Simulation summary

| Crystal | Space group | Functional | Volume [Å³/atom] | measured |
|---|---|---|---|---|
| hexagonal CdRbAs | P6_3/mmc | HSEsol | 31.3 | - |
| monoclinic MoLa2Sr2O8 | C2/m | r2SCAN | 15.5 | - |
| hexagonal Pt3LiK | P-6m2 | PBE | 21.3 | - |
| tetragonal PdTa3Se | P4/nmm | PBE | 19.1 | - |
| monoclinic NiLiO2 | P2_1/c | HSE06 | 8.3 | - |
| cubic perovskite CdRbCl3 | - | r2SCAN | 28.3 | CdRbCl3 (Pnma): volume 26.90 Å³/atom (diffraction) |
| ZnAl2ZrN4 | P63mc | r2SCAN | 11.4 | - |
| rhombohedral Rh4Eu4La3Te5 | R-3m | PBE | 29.7 | - |
| Cs2BF3(BF4)2 | C2 | PBEsol | 21.1 | - |
| RbFePdF6 | P42/mmc | r²SCAN+U | 15.5 | - |
| hexagonal CaSHBr | P6_3mc | r²SCAN+rVV10 | 24.3 | - |
| rhombohedral ordered Sr0.5Ca0.5F2 | R-3m | r2SCAN | 14.8 | - |
| spinel CdCr2O4 | Fd-3m | r²SCAN+U | 11.4 | volume 11.34 Å³/atom (diffraction) |
| tetragonal BiGd4O4Br | P4_2/mmc | r2SCAN | 19.9 | - |
| orthorhombic CmBO3 | P2_12_12_1 | r²SCAN+rVV10 | 10.9 | - |
| Cu3CoCrSe4 | P-42m | r2SCAN | 19.6 | - |
| Ba2CaBN3 | P4/mmm | r2SCAN | 19.0 | - |
| cubic WBeO4 | F-43m | r2SCAN | 19.9 | - |
| cubic AlPtZrLi | F-43m | r2SCAN | 15.9 | - |
| rhombohedral Nb2Hf2N3 | R-3m | r2SCAN | 12.6 | - |
| trigonal Be2Ni2Si | P3m1 | PBEsol | 10.4 | - |
| tetragonal Cr2LiF6 | P4_2/mmc | r²SCAN+U | 13.2 | - |
| rhombohedral TcNaCl6 | R-3 | r²SCAN+rVV10 | 23.6 | - |
| hexagonal PdTiGe | P-62m | r2SCAN | 15.5 | volume 15.52 Å³/atom (293 K, diffraction) |